{"compound": "CdS", "space_group": "No. 164", "system": "antimony replacing cadmium, 1 in every 18 substituted", "method": "DFT-PBE", "remark": "doubtful", "total spin moment per cell [Bohr magnetons]": 0.208, "maximum spin magnetic moment on a single atom [Bohr magnetons]": 0.033}
{"compound": "GaSb (110) surface", "system": "d_slab = 17.6 Å", "method": "DFT-r2SCAN", "ionization potential (IP) [eV]": 4.7, "experiment": "ionisation energy 4.91 eV ((110) face)"}